Formula & Space group & System & Theory & Remark & Result & experiment \\
\hline
Mg$_2$STe & No. 122 & - & r2SCAN & - & ΔE relative to P3m1 -35.41 meV per atom & - \\
SiGe$_9$ & No. 119 & uniaxial strain ∥ [110]: -0.8% & Tersoff (force field) & - & atomic volume 22.3 Å³/atom & - \\
AlAg$_6$In & No. 123 & - & r2SCAN & - & density of states within about 0.2 eV of the Fermi energy 0.276 states/eV per atom & - \\
Sn$_3$Pb$_2$MgTe$_6$ & No. 12 & - & BEEF-vdW & doubtful: it includes the strain energy of another functional's geometry & enthalpy of formation -0.40 eV per atom & - \\
Al$_3$NiCo$_2$ & No. 123 & - & MACE-MPA-0 (machine-learned potential) & - & lowest zone-centre optic mode frequency (negative when imaginary) 142.1 cm-1 & - \\
HgCdSr$_4$As$_4$ & No. 8 & - & PET-MAD-S 1.6 (machine-learned potential) & - & atomic volume 28.9 Å³/atom & - \\
Ti$_2$NbHfN$_4$ & No. 65 & - & PBEsol & - & density of states within about 0.2 eV of the Fermi energy 0.414 states/eV per atom; polycrystalline shear modulus in the Voigt-Reuss-Hill approximation 183.0 GPa; Young's modulus E in the Hill approximation 456.4 GPa; isotropic Poisson ratio (VRH) 0.247; aggregate compressional wave velocity V$_P$ 7.959 km s⁻¹; isotropic aggregate V$_S$ 4.613 km s⁻¹ & - \\
SiGe & No. 156 & +3% equibiaxial strain in (0001) & GFN1-xTB (tight binding) & - & lowest zone-centre optic mode frequency (negative when imaginary) 49.50 cm-1 & - \\
Al$_4$GaSb$_5$ & No. 8 & - & PBEsol & - & enthalpy of formation -0.12 eV per atom & - \\
In$_6$Ir & No. 123 & -3% equibiaxial strain in (110) & r2SCAN & - & density of states within about 0.2 eV of the Fermi energy 0.425 states/eV per atom; half-trace of the in-plane stress tensor (compression negative) -1.956 GPa & - \\
cobalt disilicide (CoSi$_2$) & No. 64 & - & PET-OMat-S (machine-learned potential) & - & enthalpy of formation -0.42 eV per atom & CoSi2 (Fm-3m): formation enthalpy = -24.6 kcal/mol (298 K) \\
AlCuPt$_2$ & No. 65 & - & r2SCAN & - & mass density 14.46 g/cm^3; ⟨d$_{NN}$⟩ 2.642 angstrom; lattice constant a 5.607 angstrom; lattice parameter b 6.916 angstrom; c-axis lattice parameter 2.848 angstrom; minimum nearest-neighbour distance for Pt 2.642 angstrom & - \\
Zn$_3$SnSe$_3$Te & No. 156 & - & PBEsol & without LO-TO splitting & top zone-centre optical mode 218 cm-1 & - \\
Co$_3$ScB$_2$ & No. 191 & - & MS-B86bl & - & atomic volume 10.1 Å³/atom & volume = 10.27 Å³/atom (diffraction) \\
Mg2Zn3O5 & I-4m2 & at 6 GPa & PBEsol & - & lowest zone-centre optic mode frequency (negative when imaginary) 79.01 cm-1; lattice thermal conductivity at 300 K, averaged over x, y and z 26.25 W/mK; in-plane (⊥ c) lattice thermal conductivity at 300 K 31.10 W/mK; mean κ$_{lat}$ of the monoisotopic crystal at T = 300 K 28.18 W/mK & - \\
TaRh & P4/mmm & - & PET-OMat-S (machine-learned potential) & - & frequency of the highest optical mode at Γ in the computed cell 204.6 cm-1 & - \\